{"formula": "antifluorite K2O", "experimental value": "a = 6.449 Å (antifluorite), density = 2.32 g/cm³ (cubic, 298 K)", "xc": "hybrid DFT (HSE06)", "lattice constant a [Å]": 6.408, "density ρ [g cm⁻³]": 2.378, "mean NN distance [Å]": 2.775, "mean nearest-neighbour (NN) distance of potassium for a coordination number of 4 [Å]": 2.775}
{"formula": "tetragonal LiYS2", "sg": "I4_1/amd", "case": "+0.8% (001) biaxial strain", "xc": "DFT (r2SCAN)", "lattice constant a [Å]": 5.473, "c-axis length [Å]": 11.12, "density ρ [g cm⁻³]": 3.191, "mean NN distance [Å]": 2.723, "minimum first-shell coordination distance d_min of Li [Å]": 2.737, "longest Li–neighbour distance in the first coordination sphere [Å]": 2.839}
{"formula": "trigonal SiS2", "sg": "P3_221", "case": "at a pressure of 4.5 GPa", "experimental value": "SiS2 (orthorhombic, Ibam) at ambient pressure: density = 2.02 g/cm³", "xc": "DFT (r2SCAN)", "lattice constant a [Å]": 5.538, "c-axis length [Å]": 6.667, "density ρ [g cm⁻³]": 2.594, "mean NN distance [Å]": 2.122, "minimum first-shell coordination distance d_min of S [Å]": 2.122, "longest S–neighbour distance in the first coordination sphere [Å]": 2.124}
{"formula": "orthorhombic FeB2", "sg": "Pnma", "case": "at a pressure of 10 GPa", "xc": "DFT (r2SCAN)", "lattice constant a [Å]": 4.741, "cell length b [Å]": 4.738, "c-axis length [Å]": 3.673, "density ρ [g cm⁻³]": 6.236, "mean NN distance [Å]": 1.813, "minimum first-shell coordination distance d_min of B [Å]": 1.720}
{"formula": "monoclinic CaMg5Se6", "sg": "C2/m", "case": "-1% (100) biaxial strain", "xc": "DFT (r2SCAN)", "lattice constant a [Å]": 6.831, "cell length b [Å]": 11.67, "c-axis length [Å]": 6.732, "density ρ [g cm⁻³]": 4.162, "mean NN distance [Å]": 2.699, "minimum first-shell coordination distance d_min of Ca [Å]": 2.858}
{"formula": "monoclinic CuNbO3", "sg": "C2/m", "experimental value": "a = 9.499, b = 8.439, c = 6.768 Å (powder X-ray diffraction, on the paper's own axes)", "xc": "DFT (r2SCAN)", "lattice constant a [Å]": 9.544, "cell length b [Å]": 8.549, "c-axis length [Å]": 6.745, "density ρ [g cm⁻³]": 4.935, "mean NN distance [Å]": 1.838, "lattice parameter β (conventional cell) [deg]": 90.48}
{"formula": "A15 Nb3Sb", "experimental value": "a = 5.263 Å (β-W), density = 8.83 g/cm³ (β-W)", "xc": "DFT (r2SCAN)", "lattice constant a [Å]": 5.278, "density ρ [g cm⁻³]": 9.046, "mean NN distance [Å]": 2.717, "minimum first-shell coordination distance d_min of Nb [Å]": 2.639, "longest Nb–neighbour distance in the first coordination sphere [Å]": 3.232}
{"formula": "orthorhombic TiNbO4", "sg": "Cmmm", "xc": "DFT (r2SCAN)", "lattice constant a [Å]": 6.632, "cell length b [Å]": 6.769, "c-axis length [Å]": 2.969, "density ρ [g cm⁻³]": 5.102, "mean NN distance [Å]": 1.985}